Computed values

Within GGA-PBEsol, a (11-20) slab of Si3CGe2 [P3m1] (7.3 Å thick film) is found to have a work function of 4.70 eV.

A slab model of the (001) surface of Te (~10 Å thick, outermost Te replaced by S) was studied in PBE+SOC, where its work function equals 6.26 eV.

A (100) slab of TiPdSi2 [Pmn21] (7.8 Å thick film) was studied in GGA-PBEsol, where its work function equals 4.49 eV.

The (010) surface of HfZrSi2 [P21/m] (7.6 Å film) was studied in GGA-PBE, where its work function equals 3.56 eV.

Experiment gives Ge2Sb2Te5 (metastable rock salt, Fm-3m) a work function of 5.1 eV (film, (111) face, laser photoemission). Within GGA-PBEsol, the (010) surface of Ge2Sb2Te5 [Cm] (9.0 Å film) (remark: doubtful) is found to have a work function of 4.63 eV.

Within DFT-LDA, the (110) surface of ZrGeSi [F222] (4.4 Å film) is found to have a work function of 4.06 eV.

Measurements on FeB (Pnma) find a work function of 3.6 eV. A (001) slab of B27 FeB (7.9 Å thick film) was studied in GGA-PBE, where its work function equals 4.72 eV.

A (110) slab of PdNi3 [Pmmm] (6.2 Å thick film) was studied in DFT-LDA, where its work function equals 5.37 eV.